Simulation summary

BiInSe₂ [P4/mmm, no. 123]; PBEsol; computed bandgap 0.0 eV
Ga₂Al₂BP₅ [R3m, no. 160], ordered R3m structure with 43% unlike-atom pairs; GW (G0W0@r²SCAN); computed bandgap 1.8 eV
Ru7Ga3 [C2/m]; r²SCAN+SOC; computed bandgap 0.0 eV
Nb₆Al₂MgC₃ [Cm, no. 8], ordered Cm structure with 33% unlike-atom pairs; PBEsol; computed bandgap 0.0 eV
xenon [P6₃/mmc, no. 194], under 4.5 GPa pressure; HSEsol; computed bandgap 7.5 eV [experimental value: Xe (solid, Fm-3m) at ambient pressure: band gap 9.27 eV]
carbon diselenide [P4₂/mnm, no. 136], under 1.5 GPa pressure; HSE06+D3; computed bandgap 2.6 eV
Cu₂SrSiS₄ [I4̄2m, no. 121]; r²SCAN; computed bandgap 1.7 eV [experimental value: Cu2SrSiS4 (P3121): band gap 3.04 eV (powder, 295 K, diffuse reflectance)]
TiSnPb₂O₆ [Fm3̄m, no. 225]; LDA; computed bandgap 2.5 eV